Simulation summary

| compound | symmetry | case | expt. | functional | remark | result |
|---|---|---|---|---|---|---|
| Li4P2Se6 | P-31m | - | - | HSE06 | - | calculated band gap Eg 2.4 eV |
| YIn(CN2)2 | Pbcn | - | - | r2SCAN | - | mean atomic volume 17 Å³ per atom |
| In2Ti5O11 | P-1 | (100) slab | - | r²SCAN+U+rVV10 | - | surface energy 0.1 J/m2 |
| CuReO4 | I41/a | (001) slab | - | r²SCAN+U+rVV10 | - | VBM depth below vacuum 6.6 eV |
| Co2VN3 | Imm2 | (010) slab | - | r2SCAN | on (010), O next to Co, H to N | r2SCAN energy of H2O fragments coadsorbed on neighboring sites -1.20 eV |
| TlYCl6 | P21/c | - | - | HSE06 | - | calculated band gap Eg 2.6 eV |
| HgIr2Se4 | P21/m | - | - | HSE06 | - | calculated band gap Eg 0.8 eV |
| Mn11Co3Au6 | P4mm | - | - | r2SCAN | - | magnetization M 0.2 μ_B/atom |
| AcOCl | P4/nmm | (001) surface | - | r2SCAN | - | VBM depth below vacuum 7.0 eV |
| ordered Mg0.5Zn0.5Te | I-42d | - | - | r2SCAN | - | density 4.60 g/cm³; E_hull (compound itself excluded from the hull) 14 meV per atom; cohesive energy per atom 2.73 eV per atom |
| GeSb2Te5 | C2/m | - | - | r²SCAN+rVV10 | - | mean atomic volume 37 Å³ per atom |
| MgGeO3 | R3c | - | - | r²SCAN+rVV10 | - | minimum splitting between the top two valence bands near the VBM 0.01 eV; lowest hole effective mass in any crystal direction 2.06 m_0; highest hole effective mass in any crystal direction 3.02 m_0; abs(Ev↑ − Ev↓) 0.00 eV; energy separation to the next band at the valence band maximum 0.15 eV |
| CuCrO4 | C2/c | (11-2) slab | - | r²SCAN+U+rVV10 | - | surface energy 0.6 J/m2 |
| Ra2BaSrRu2O9 | P63/mmc | He(i) | - | r2SCAN | in a cell of 30 atoms | binding energy of an extra helium atom to the host lattice -0.76 eV; change in cell volume induced by one extra helium atom 7.2 Å3 |
| ordered Sc1.5In0.5N | P63/mmc | - | - | r²SCAN+rVV10 | - | density 5.12 g/cm³; E_hull (compound itself excluded from the hull) 7 meV per atom; cohesive energy per atom 5.84 eV per atom; DOS at EF 0.34 per eV per atom |
| SrLa2NiS2 | Cmcm | (010) surface, no spin | - | r2SCAN | - | E_vac − EF 1.8 eV |
| La3RuSbSiO2Br | P4/nmm | - | - | r2SCAN | - | mean atomic volume 22 Å³ per atom |
| Li8Ag32AuF39 | P1 | spin-restricted | - | r2SCAN | - | formation energy from the elements -1.5 eV per atom |
| ordered In0.9375Ga0.0625N | P3m1 | - | - | r²SCAN+rVV10 | - | formation energy from the elements -0.2 eV per atom |
| chalcopyrite AgAlS2 | - | - | band gap = 3.13 eV (single crystal, room-temperature gap) | HSE06 | - | calculated band gap Eg 3.2 eV |
| Ge3SbTe2 | P3m1 | - | - | r2SCAN | - | bulk modulus 29 GPa |
| Hf3Ni6Si8 | P4/mmm | - | - | r2SCAN | - | modulus of elasticity in shear 97 GPa; Young's modulus of elasticity 247 GPa |
| Be2WMoN4 | Pmn21 | (110) slab | - | r2SCAN | - | surface energy 2.4 J/m2 |
| VFe3Co4 | R-3m | - | - | r2SCAN | - | mean atomic volume 12 Å³ per atom |
| Ti2IrPtGe2 | P-4m2 | - | - | r2SCAN | - | density 9.97 g/cm³; E_hull (compound itself excluded from the hull) 17 meV per atom; cohesive energy per atom 5.83 eV per atom; DOS at EF 0.94 per eV per atom |
| CuAl5O9 | P321 | - | - | r2SCAN | - | formation energy from the elements -2.8 eV per atom |
| SrMnHf2S6 | C2/m | - | - | r2SCAN | - | modulus of elasticity in shear 26 GPa; Young's modulus of elasticity 66 GPa |
| Zr | C2221 | - | - | r2SCAN | - | formation energy from the elements 0.1 eV per atom |
| ordered Mg0.5Cd0.5S | R-3m | - | - | r²SCAN+rVV10 | - | ionisation energy of a hydrogen-like donor 13.3 meV; donor Bohr radius 27.2 Å; ε_static (point-charge screening) 19.6 |
| NiPd2B | Pnma | - | - | r2SCAN | - | magnetization M 0.0 μ_B/atom |
| GdYSiO5 | P21/c | - | - | r²SCAN+U ΔSCF | - | ΔE_Stokes(Ce³⁺) 0.71 eV |
| Zn2GeTe4 | I-4 | V(Zn)[0], Zn-rich conditions | - | r²SCAN+rVV10 | - | ΔEf 2.0 eV |